DFT results

AgCoGe2O6 (C2/c)
functional: PBE+U
a: 10.35 angstrom
b-axis lattice constant: 9.094 angstrom
c: 5.588 angstrom
conventional unit cell angle β: 109.0 degrees

Zr2Se3Te, sheet
functional: vdW-DF2
calculated band gap: 0.00 eV

trigonal Al3Sb2As (P3m1)
functional: GGA-PBEsol
calculated band gap: 0.29 eV

L10 NiPt (P4/mmm)
functional: revPBE
density of states N(E) averaged over approximately EF ± 0.2 eV: 1.476 states/eV per atom
mean Fermi speed: 3.299 10⁵ m/s
spin polarization ratio near the Fermi energy: -43.34 %
largest local magnetic moment (spin contribution): 0.680 Bohr magnetons
experiment: Ni0.5Pt0.5 (alloy, Fm-3m): ordered moment = 0.28 μB (for Ni, magnetic diffuse neutron scattering)

tetragonal VO2 (I4/m)
functional: GGA-PBE
V/N: 12.2 Å³/atom
experiment: VO2 (P21/c): volume = 9.84 Å³/atom (diffraction)

rhombohedral ZrTi4V2N7 (R3m)
functional: PET-OMat-S (machine-learned potential)
lowest ω_opt(Γ) (< 0 if imaginary): 90.87 cm-1

monoclinic Mn3Al4Si2 (C2)
functional: GGA-PBE
V/N: 12.6 Å³/atom

monoclinic ordered GaP0.2As0.8 (Cm)
functional: GGA-PBEsol
V/N: 22.1 Å³/atom

tetragonal FeCo3 (P4/mmm)
functional: AM05
density of states N(E) averaged over approximately EF ± 0.2 eV: 1.107 states/eV per atom
mean Fermi speed: 2.986 10⁵ m/s
spin polarization ratio near the Fermi energy: -69.54 %
largest local magnetic moment (spin contribution): 2.579 Bohr magnetons

tetragonal SrBiNO2 (I4/mcm), at 5 GPa
functional: GGA-PBEsol
V/N: 14.2 Å³/atom

In2GaAlS6 (P-6m2)
functional: PBE+D4
V/N: 20.7 Å³/atom

orthorhombic Au3Ag2In2Sn2 (Imm2)
functional: PW91
density of states N(E) averaged over approximately EF ± 0.2 eV: 0.357 states/eV per atom

tetragonal ordered W0.875Mo0.125 (P-4m2), -2% uniaxial strain along [110]
functional: PET-MAD-S 1.6 (machine-learned potential)
V/N: 16.0 Å³/atom

Ge2N2O (Cmc21), +1.2% uniaxial strain along [001]
functional: HSE06@PBE
calculated band gap: 3.92 eV

Sn3Se5S, sheet, +1% biaxial strain in its plane
functional: LDA
hole conductivity effective mass (directional harmonic mean): 0.389 m_e

trigonal ordered Hg0.25Zn0.75Se (P3m1)
functional: PET-OMAD-S (machine-learned potential)
enthalpy of formation: -0.53 eV/atom

trigonal ordered Cd0.5Zn0.5S (P3m1)
functional: MACE-MPA-0+D3(BJ) (machine-learned potential)
V/N: 22.3 Å³/atom

trigonal ZnS (P3m1), +4.5% shear strain between [1-100] and [11-20]
functional: GGA-PBE
calculated Eg (direct): 1.913 eV
experiment: unstrained ZnS (sphalerite, F-43m): band gap = 3.6 eV

tetragonal HfVN2 (P4/mmm), -3.6% uniaxial strain along [100], other dimensions held
functional: GGA-PBE
remark: not the ground state; doubtful
strain energy: 21.59 meV per atom

hexagonal diamond (C), at 6 GPa
functional: PBE0@PBE
calculated Eg (direct): 7.011 eV
experiment: C (diamond, Fd-3m) at ambient pressure: smallest direct gap = 7.35 eV

Ga6P2AsSb3 (Pm), -2.4% biaxial strain in the (001) plane
functional: PW91
calculated band gap: 0.00 eV

tetragonal TiRhCu2Al8 (P422)
functional: rSCAN
density of states N(E) averaged over approximately EF ± 0.4 eV: 0.452 states/eV per atom

tetragonal NiSe (P42/mmc), +3% uniaxial strain along [001]
functional: GGA-PBEsol
V/N: 18.0 Å³/atom
experiment: unstrained NiSe (P63/mmc): volume = 15.55 Å³/atom (diffraction)

rhombohedral Li2NbPO6 (R3)
functional: GGA-PBE
V/N: 9.8 Å³/atom

trigonal PbGe11 (P3m1)
functional: PET-MAD-S 1.6 (machine-learned potential)
G_VRH: 31.94 GPa
VRH-averaged elastic modulus E: 80.36 GPa
elastic constant C11: 99.91 GPa
elastic constant C12: 34.53 GPa
elastic constant C13: 27.05 GPa
elastic constant C33: 121.4 GPa

tetragonal CdZn2S3 (I-4m2), +1% biaxial strain in the (001) plane
functional: PBE+D3(BJ)
strain energy: 0.955 meV per atom
⟨σ∥⟩ (tension positive): 0.668 GPa

cubic SrF2 (Fm-3m)
functional: revPBE
V/N: 17.5 Å³/atom
experiment: volume = 15.54 Å³/atom (diffraction)

cubic GeTe (F-43m)
functional: PET-OMAD-S (machine-learned potential)
total energy with respect to the NaCl-type structure: 339.3 meV per atom

wurtzite CdTe (P63mc)
functional: PBE+D3(BJ)
lowest ω_opt(Γ) (< 0 if imaginary): 24.26 cm-1

rhombohedral TiGaCl6 (R3)
functional: r2SCAN+rVV10
enthalpy of formation: -1.67 eV/atom

hexagonal Na6GeS (P-6m2)
functional: GGA-PBEsol
enthalpy of formation: -0.34 eV/atom

orthorhombic Nb2O5 (Pmm2), -1.6% biaxial strain in the (010) plane
functional: GGA-PBEsol
V/N: 12.0 Å³/atom
experiment: unstrained Nb2O5 (C2/c): volume = 11.91 Å³/atom (diffraction)